DFT results

Compound, Symmetry, Case, Theory, Remark, Result, experiment
Ga6PN5, P31m, "+1.5% biaxial strain in the (0001) plane, other dimensions held", GGA-PBEsol, doubtful, mean electronic relative permittivity 7.285, -
Ni2OSCl2, Pmm2, -, optB88-vdW, -, magnetic moment 0.06 μB/atom, -
copper, "Fm3̄m, cubic", -, r²SCAN, -, volume 11.5 Å³/atom, volume = 11.81 Å³/atom (diffraction)
Co₄GeSi₃, "P2₁, monoclinic", -, r²SCAN, -, theoretical band gap 0.00 eV, -
K₆TaNbSe₁₆, "C2, monoclinic", biaxially strained by -2% in the (001) plane, GGA-PBE, -, theoretical band gap 0.45 eV, -
FeAs4, C2/c, +3% biaxial strain in the (100) plane, GGA-PBEsol, -, lattice constant a 5.382 Å; lattice constant b 11.38 Å; lattice constant c 12.19 Å; density 6.330 g/cm³; mean distance to the nearest neighbour 2.347 Å; shortest distance from As to its first shell of neighbours 2.322 Å, -
Na₂H₂OSe, "Pm, monoclinic", -, DFT-LDA, -, formation energy -1.01 eV/atom, -
BaB₂ZrO₆, "R3̄, rhombohedral", -, GGA-PBE, -, theoretical smallest direct gap 4.386 eV, -